Calculated properties

Calculations on calcium hydroxide chloride (P6<sub>3</sub>mc) with r²SCAN+rVV10 yield a formation enthalpy of -2.40 eV atom⁻¹.
Calculations on TiRuRhIn (F-43m) with r²SCAN yield a formation enthalpy of -0.67 eV atom⁻¹.
As measured, LiPb (Pm-3m) has a formation enthalpy of -61.2 kJ/mol, or -0.317 eV/atom (β-brass type, 298 K). With r²SCAN, we obtain for CsCl-type LiPb a formation enthalpy of -0.32 eV atom⁻¹.
Calculations on Li<sub>2</sub>AlF<sub>5</sub> (C2/m) with r²SCAN yield a formation enthalpy of -3.53 eV atom⁻¹.
Calculations on GeSbCl (P3m1) with r²SCAN+rVV10 yield a formation enthalpy of -0.38 eV atom⁻¹.
With r²SCAN+rVV10, we obtain for TlBiHg2Te4 (P-3m1) a formation enthalpy of -0.21 eV atom⁻¹.
As measured, Ag3AsS3 (R3c) has a formation enthalpy of -0.1648 eV/atom (powder, 298 K, high-temperature reaction calorimetry). Calculations on silver orthothioarsenite (R3c) with r²SCAN yield a formation enthalpy of -0.17 eV atom⁻¹.
With r²SCAN, we obtain for SrBr<sub>2</sub>O<sub>4</sub> (Fddd) a formation enthalpy of -0.82 eV atom⁻¹.
With r²SCAN+rVV10, we obtain for Na<sub>2</sub>NiO<sub>2</sub> (Immm) a formation enthalpy of -1.40 eV atom⁻¹.
With GGA-PBEsol, we obtain for La<sub>4</sub>Si<sub>2</sub>PSe<sub>2</sub> (P-3m1) a formation enthalpy of -1.54 eV atom⁻¹.
With r²SCAN, we obtain for skutterudite IrP3 (Im-3) a formation enthalpy of -0.75 eV atom⁻¹.
Calculations on scandium monohydride (P4<sub>2</sub>/mmc) with r²SCAN yield a formation enthalpy of -0.53 eV atom⁻¹.